Simulation summary

Cs2IrCl4I2 (space group I4/mmm) was studied in GGA-PBEsol (remark: doubtful), where its volume equals 31.2 Å^3/atom. Within GGA-PBEsol, Co6Pd2Ni (space group C2/m) is found to have a volume of 11.4 Å^3/atom. Within r²SCAN, Ni4AgAuSn8 (space group C2/m) is found to have a volume of 19.8 Å^3/atom. Ti2GaC (space group R-3m) was studied in r²SCAN+SOC, where its volume equals 13.6 Å^3/atom. Within SevenNet-l3i5 (machine-learned potential), Cd2Sn2SeS2Te (space group P4mm) is found to have a volume of 26.2 Å^3/atom. Hg3STe2 (space group Imm2) was studied in Stillinger-Weber (force field), where its volume equals 30.5 Å^3/atom. ZrMoO4 (space group I41/amd) was studied in MACE-MPA-0 (machine-learned potential), where its volume equals 11.1 Å^3/atom. Cs2PdTeO6 (space group P-3m1) was studied in SevenNet-0 (machine-learned potential), where its volume equals 20.5 Å^3/atom. Within SevenNet-0+D3(BJ) (machine-learned potential), MgAl2O4 (magnesium aluminate) (space group Cmcm) is found to have a volume of 8.6 Å^3/atom. As measured, MgAl2O4 (Fd-3m) has a volume of 9.87 Å³/atom (diffraction). Within r²SCAN, PtCu3 (space group R-3m) is found to have a volume of 12.7 Å^3/atom. AgAu5 (space group P-1) was studied in HSE, where its volume equals 17.6 Å^3/atom. Within r²SCAN, K2Sb2STeSe2 (space group P1) is found to have a volume of 34.5 Å^3/atom. Within CHGNet 0.3.0 (machine-learned potential), Ag2CrO2 (space group P-3m1) is found to have a volume of 13.8 Å^3/atom. Within r²SCAN, HfTiPd (space group P4/mmm) is found to have a volume of 17.6 Å^3/atom. Within GGA-PBEsol, Fr2HgF2Cl2 (space group I4/mmm) is found to have a volume of 28.2 Å^3/atom. AuCu2In4 (space group C2/m) was studied in DFT-LDA, where its volume equals 19.6 Å^3/atom. Within r²SCAN, ScRu2CP (space group Cmcm) is found to have a volume of 13.8 Å^3/atom. Sr8MgIn2 (space group Immm) was studied in r²SCAN, where its volume equals 41.9 Å^3/atom. Within HSE, Pb6S2Te3Se (space group C2) is found to have a volume of 31.0 Å^3/atom. Within MACE-MPA-0 (machine-learned potential), Sc6GeTe5 (space group C2/m) is found to have a volume of 25.1 Å^3/atom. NiAg7Al8 (space group Pm-3m) was studied in EAM (force field), where its volume equals 17.5 Å^3/atom. Within r²SCAN, ordered Mg2In2.5Ga0.5 (space group P4/mmm) is found to have a volume of 22.5 Å^3/atom. Ru2Ni3Al3Si2 (space group Amm2) was studied in GGA-PBEsol, where its volume equals 12.0 Å^3/atom. YBiO3 (space group R-3) was studied in SevenNet-l3i5 (machine-learned potential), where its volume equals 15.9 Å^3/atom.